Computed values

HfMn6Ge6 (P6/mmm) / r2SCAN (remark: doubtful: it includes the strain energy of another functional's geometry) / ΔHf -0.25 eV per atom
KScZr2O6 (P4/mmm) / r2SCAN / ΔHf -3.12 eV per atom
SnSiO3 (P2/c) / PBEsol / ΔHf -2.18 eV per atom
ordered Ta0.75Nb0.25C (Pm-3m) / PET-OMat-S (machine-learned potential) / ΔHf -0.61 eV per atom
MgCdGe (I-4m2) / SevenNet-0 (machine-learned potential) (remark: doubtful: it relaxed to a cell whose proportions differ from the given one's by over 8%) / ΔHf 0.07 eV per atom
SnZrSSe3 (P3m1) / PET-MAD-S 1.6+D3(BJ) (machine-learned potential) / ΔHf -1.08 eV per atom
ScTaO4 (Cmmm) / PBE (remark: doubtful: it includes the strain energy of another functional's geometry) / ΔHf -3.13 eV per atom
TiMoCo4 (F-43m) / revPBE / ΔHf -0.07 eV per atom
Hf3Ta5Si8 (Pm) / rVV10 (remark: doubtful: it includes the strain energy of another functional's geometry) / ΔHf -0.43 eV per atom
ordered InP0.5Sb0.5 (P-4m2), P-4m2 chemical order, 50% hetero-pairs / PBE / ΔHf -0.13 eV per atom
In4Se3S (P3m1) / PET-OMat-S+D3(BJ) (machine-learned potential) / ΔHf -0.51 eV per atom
Ir2Ni2SiGe3 (Pm) / PBEsol / ΔHf -0.45 eV per atom
InBiC3N6 (R3c) / r2SCAN / ΔHf 0.06 eV per atom
TaVSe5 (Pm) / PBEsol / ΔHf -0.32 eV per atom
Zr2WAlN4 (Cm) / PBEsol / ΔHf -1.12 eV per atom
Mg3Cd4HgTe8 (Pm) / LDA / ΔHf -0.50 eV per atom
NaAlSiO4 (P6_3) / LDA (remark: doubtful: it includes the strain energy of another functional's geometry) / ΔHf -2.96 eV per atom [measured: NaAlSiO4 (nepheline, P63): formation enthalpy = -2110.3 kJ/mol (single crystal)]
La2Ti2O5Te (P4/mmm) / PBE (remark: doubtful: it includes the strain energy of another functional's geometry) / ΔHf -2.52 eV per atom
Al2NP (P3m1) / RPBE / ΔHf -0.58 eV per atom
InBiO2 (P6_3/mmc) / SevenNet-l3i5 (machine-learned potential) / ΔHf -0.87 eV per atom
LiNbO3 (C2/m) / vdW-DF-cx (remark: doubtful: it includes the strain energy of another functional's geometry) / ΔHf -2.70 eV per atom [measured: LiNbO3 (rhombohedral, R3c): formation enthalpy = -1342 kJ/mol (powder, 298 K, oxide melt solution calorimetry with thermochemical cycle)]
Pb3CdSn2Se6 (Cmmm) / LDA (remark: doubtful: it includes the strain energy of another functional's geometry) / ΔHf -0.45 eV per atom
ordered Ta0.25Nb0.75Se2 (Cmmm) / PBE (remark: doubtful: it includes the strain energy of another functional's geometry) / ΔHf -0.62 eV per atom
BaScCo2O5 (P4/nmm) / PBE+U / ΔHf -2.35 eV per atom